Computed values

orthorhombic Ni2Si / PBE+D3 / volume 11 Å³ per atom [observed: volume = 10.92 Å³/atom (diffraction)]